crystal, symmetry, case, theory, remark, result, expt.
Sc4AsP2Se, P2/m, -, DFT-r2SCAN, -, bulk modulus 97 GPa, -
C₁₆H₂Br₂F₁₀N₄, P-1, -, r2SCAN+rVV10, -, electron mass (at 14° from b) 8.1 m_e; electron mass (at 15° from the normal to the bc plane) 17 m_e, -
Fr₂U₃S₈, C2/m, -, r2SCAN+rVV10 shifted to the HSE06 gap, -, refractive index at 589 nm (perpendicular to the bc plane) 2.30; refractive index at 589 nm (along b) 2.35; refractive index at 589 nm (along c) 2.77, -
CsKFe₄S₆, Amm2, -, DFT-HSE06, -, theoretical least direct gap 2.48 eV, -
Na3LiTh2Se6, C2/m, -, r2SCAN+rVV10, -, "electrons per atom (filled shells, Th 6d) 2.3; electrons per atom (filled shells, Th 5f) 0.6; band centre from the valence band top (filled shells, Th 5f) -0.69 eV; electrons per atom (filled shells, Se 4p) 4.8; band centre from the valence band top (filled shells, Se 4p) -1.18 eV", -
NiGa₂Te₄, P1, -, r2SCAN+rVV10, -, energy of formation -0.27 eV per atom, -
La4Ni2N, C2/m, -, DFT-r2SCAN, -, interband ε2 (0.5 eV) 70; interband ε2 (0.75 eV) 50; interband ε2 (1 eV) 29; interband ε2 (1.25 eV) 22; interband ε2 (1.5 eV) 21; interband ε2 (2 eV) 17, -
La₂RuAgGa, P2₁/m, 99Ru Mössbauer parameters, DFT-r2SCAN, -, isomer shift against Ru metal (Ru) 0.03 mm/s; quadrupole coupling (Ru) -1.05 mm/s; field gradient Vzz (Ru) -13.6 ×10²¹ V/m²; field gradient's asymmetry (Ru) 0.21, -
CsYSe₃O₈, P-1, -, r2SCAN shifted to the HSE06 gap, -, onset of direct absorption at 1 per μm 5.29 eV; theoretical onset above band gap 0.10 eV; onset of direct absorption at 10 per μm 5.44 eV; direct absorption at 589 nm 0.00 per μm; efficiency of an ideal solar cell 0.5 μm thick by direct absorption 0.0 %, -
MgRhPt₃, Cmcm, -, DFT-r2SCAN, -, resistivity times mean free path along worst axis 24.7 ×10⁻¹⁶ Ω m², -
Ti₄VO₈, P1, -, r2SCAN+U, -, elastic constant (C11) 162 GPa; elastic constant (C12) 73.5 GPa; elastic constant (C13) 60.0 GPa; elastic constant (C22) 312 GPa; elastic constant (C23) 62.8 GPa; elastic constant (C33) 198 GPa, -
skutterudite Rh₂Ge₃Se₃, -, -, DFT-r2SCAN, -, shear modulus 68.1 GPa; Young's modulus 169 GPa; Poisson ratio 0.24; density 6.92 g/cm³; hydrostatic bulk modulus 110 GPa; universal anisotropy index 0.05, "RhGe1.5Se1.5 (alloy, skutterudite-type): density 7.03 g/cm³ (298 K, X-ray diffraction)"
K2Ti(OH)6, R-3, -, DFT-HSE06, -, theoretical band gap 5.06 eV, -
Sn₆PoSe₅, C2/m, -, r2SCAN+rVV10, -, volume 27.9 Å³ per atom, -
ScAuSi, Pnma, -, DFT-r2SCAN, -, states at the Fermi level per eV per atom of its element (Sc 3d) 0.35; states at the Fermi level per eV per atom of its element (Au 5d) 0.046; states at the Fermi level per eV per atom of its element (Si 3p) 0.068, -
Dy₂Cu₂In, P4/mbm, -, DFT-r2SCAN, -, interband ε2 (0.5 eV) 57; interband ε2 (0.75 eV) 32; interband ε2 (1 eV) 38; interband ε2 (1.25 eV) 28; interband ε2 (1.5 eV) 19; interband ε2 (2 eV) 15, -
ordered Ba₀.₅Sr₀.₅Al, Cmcm, -, r2SCAN+rVV10, elastically unstable, density 2.93 g/cm³, -
Ca₂CuAl₄Ge₂, I4/mmm, -, DFT-r2SCAN, -, states at the Fermi level per eV per atom of its element (Ca 3d) 0.47; states at the Fermi level per eV per atom of its element (Cu 3d) 0.071; states at the Fermi level per eV per atom of its element (Al 3p) 0.14; states at the Fermi level per eV per atom of its element (Ge 4s) 0.021; states at the Fermi level per eV per atom of its element (Ge 4p) 0.23, -
BaCr2(SeO3)4, P-1, -, r2SCAN+U, -, elastic constant (C11) 147 GPa; elastic constant (C12) 29.8 GPa; elastic constant (C13) 45.4 GPa; elastic constant (C22) 75.2 GPa; elastic constant (C23) 38.2 GPa; elastic constant (C33) 106 GPa, -
TlPb₂MnCl₈, P2/m, -, r2SCAN+U+rVV10 shifted to the HSE06 gap, -, refractive index at long wavelengths 2.26; electronic permittivity 5.13; refractive index at 589 nm 2.04; birefringence at long wavelengths 0.123; birefringence at 589 nm 0.122; onset of direct absorption at 1 per μm 0.89 eV, -
Sc2MgPt4In, P4/mmm, -, DFT-r2SCAN, -, nearest neighbours (Mg–Pt) 2.79 Å; nearest neighbours (Sc–Pt) 2.79 Å; nearest neighbours (Pt–In) 2.84 Å, -
Mn₃Co₄Ga, I4/mmm, -, DFT-r2SCAN, -, volume 11.4 Å³ per atom, -
SrGa₂I₆, R3, -, r2SCAN+rVV10, -, mean Bader charge (Sr) 1.55 e; mean Bader charge (Ga) 0.74 e; mean Bader charge (I) -0.51 e, -
LiInPaCl₆, P-31c, -, r2SCAN+rVV10, -, mean Bader charge (Li) 0.92 e; mean Bader charge (In) 0.85 e; mean Bader charge (Pa) 2.49 e; mean Bader charge (Cl) -0.71 e, -
CaSc₃Zn₄, P4/mmm, -, DFT-r2SCAN, -, volume 19.6 Å³ per atom, -
Sr₃Si₈P₁₄, P2₁/c, -, r2SCAN shifted to the HSE06 gap, -, refractive index at 589 nm (along c) 3.38; refractive index at 589 nm (along b) 3.51; refractive index at 589 nm (along a) 3.57, -
Rb₄HgBr₇, C2/m, -, r2SCAN+rVV10, -, states at the Fermi level per eV per atom of its element (Hg 5d) 0.00; states at the Fermi level per eV per atom of its element (Br 4p) 0.078, -
GdCr₂Al₂₀, Fd-3m, -, DFT-r2SCAN, -, field gradient Vzz (Gd) 0.00 ×10²¹ V/m²; field gradient Vzz (Cr) -1.71 ×10²¹ V/m²; field gradient's asymmetry (Cr) 0.00; quadrupole coupling size (Cr) 6.21 MHz; highest NQR line (Cr) 3.10 MHz, -
Y₆BiSb₂Te₃, C2/m, -, r2SCAN+rVV10, -, mean Bader charge (Y) 1.69 e; mean Bader charge (Bi) -1.77 e; mean Bader charge (Sb) -1.90 e; mean Bader charge (Te) -1.52 e, -
Rb₂CuCoBr₆, P-1, -, r2SCAN+U+rVV10, -, energy above hull 30 meV/atom; density 4.57 g/cm³, -
alpha-V₂O₅, -, -, DFT-HSE06, -, theoretical band gap 3.26 eV, "optical gap 2.47 eV (orthorhombic alpha-V2O5, powder, UV-Vis absorption)"
LaSbO₄, C2/c, -, DFT-HSE06, -, theoretical band gap 4.16 eV, -